First-principles data

revPBE gives NaCl-type CsI a volume of 60.2 Å³/atom. Experiment gives CsI (Pm-3m) a volume of 47.62 Å³/atom (diffraction).
PBE+D3 predicts that trigonal LiCaGaAs2 (No. 156) (-2.4% biaxial strain in the (0001) plane) has a lowest optical phonon at the zone centre (negative if imaginary) of 83.47 cm⁻¹.
GGA-PBE gives tetragonal SrZrO3 (No. 99) an energy of formation of -3.26 eV/atom. As measured, SrZrO3 (Pnma) has a formation enthalpy of -1767.3 kJ/mol, or -3.6634 eV/atom (298 K).
GGA-PBE gives Sr2InVO6 (Fm-3m) (remark: doubtful) a hole mass (harmonic mean over directions) of 1.209 m_e.
PBEsol+D3(BJ) gives monoclinic Au2BiAsO8 (No. 5) a mean electron mass of 1.46 m_e.
SevenNet-0 (machine-learned potential) predicts that tetragonal RuCoGeSi (No. 99) has an elastic constant C44 of 10.07 GPa, a Poisson's ratio (Hill average) of 0.450, a longitudinal speed of sound in a polycrystal of 5.047 km/s, a transverse speed of sound in a polycrystal of 1.526 km/s and an elastic Debye temperature of 223.6 K.
GGA-PBEsol gives epsilon-FeSi (No. 198) (-1% biaxial strain in the (111) plane) (remark: doubtful: the gap is so narrow that the bands may be crossed or inverted) a calculated band gap of 0.11 eV. In the lab, unstrained FeSi (B20, P213) shows a band gap of 0.05 eV (at low temperature, approximate).
LDA predicts that SnGe3Se4 (Pm) has a volume of 22.4 Å³/atom.
GGA-PBEsol predicts that monoclinic In3Ga3As4Sb2 (No. 8) has a volume of 27.3 Å³/atom.
AM05 gives monoclinic LuTaO4 (No. 13) a calculated band gap of 4.28 eV.
r²SCAN gives tetragonal ordered InP0.6Sb0.4 (No. 119) an elastic Debye temperature of 250.9 K.
GGA-PBEsol predicts that LiGaMo2O8 (P-1) (-3.6% biaxial strain in the (010) plane) has an energy relative to the unstrained cell of 9.328 meV/atom and a mean in-plane stress, positive in tension of -3.273 GPa.
LDA gives Mg2GeO4 (Fd-3m) (+2% biaxial strain in the (110) plane, other dimensions held) an energy relative to the unstrained cell of 9.843 meV/atom and a mean in-plane stress, positive in tension of 7.598 GPa.
r2SCAN+rVV10 predicts that orthorhombic LiSn2C4 (No. 38) has a density of states within about 0.2 eV of the Fermi level of 0.242 states/eV per atom.
HSE06@PBE gives tetragonal ordered Hf0.25Zr0.75O2 (No. 115) (+1.2% uniaxial strain along [001]) a calculated band gap of 6.18 eV.
PET-OMAD-S (machine-learned potential) predicts that monoclinic Co2InSb (No. 12) (-4.5% biaxial strain in the (100) plane) has a volume of 15.3 Å³/atom.
rev-vdW-DF2 gives tetragonal MgSiF6 (No. 123) (remark: doubtful) a lattice constant c of 7.847 Å.
GGA-PBEsol predicts that tetragonal ordered In0.25Ga0.75N (No. 115) (+2.4% biaxial strain in the (001) plane, other dimensions held) (remark: without LO-TO splitting) has a top optical phonon of 620 cm-1.
PET-OMAD-S (machine-learned potential) predicts that monoclinic Ni3Sn4 (No. 12) (+1.6% biaxial strain in the (010) plane) has an energy relative to the unstrained cell of 4.112 meV/atom and a mean in-plane stress, positive in tension of 2.338 GPa.
PET-OMat-S (machine-learned potential) gives La2Ag2ZnSn (Pc) a lowest optical phonon at the zone centre (negative if imaginary) of 40.83 cm⁻¹.
r²SCAN gives tetragonal ordered Hf0.5Ti0.5N (No. 123) (+0.8% uniaxial strain along [110]) (remark: without LO-TO splitting) a top optical phonon of 569 cm-1.
GGA-PBEsol predicts that rhombohedral ordered Cd0.2Zn0.8S0.8Se0.2 (No. 160) (+0.75% biaxial strain in the (0001) plane) has a hole mass (harmonic mean over directions) of 0.326 m_e, an energy relative to the unstrained cell of 0.797 meV/atom and a mean in-plane stress, positive in tension of 0.989 GPa.
MACE-MPA-0 (machine-learned potential) gives rhombohedral PdNi3Si4 (No. 146) a bulk modulus of 176 GPa.
r²SCAN predicts that tetragonal Ba3HfSn2O9 (No. 123) has an energy of formation of -2.92 eV/atom.